Computed values

Compound; Space group; Functional; Result; measured
KEuGeS4; P21; optB86b-vdW; "lattice constant a 6.648 angstrom; b 6.472 angstrom; c lattice constant 8.632 angstrom; β 108.00 °"; -
L12 LaPd3; Pm-3m; r²SCAN; lattice constant a 4.201 angstrom; a = 4.234 Å (diffraction)
Tl2CdSnSe4; I-42m; SCAN; "lattice constant a 8.129 angstrom; c lattice constant 6.908 angstrom"; a = 8.049, c = 6.857 Å (polycrystal, powder X-ray diffraction)
zinc blende CuCl; #216; revTPSS; lattice constant a 5.370 angstrom; a = 5.406 Å (γ, cubic, 298 K)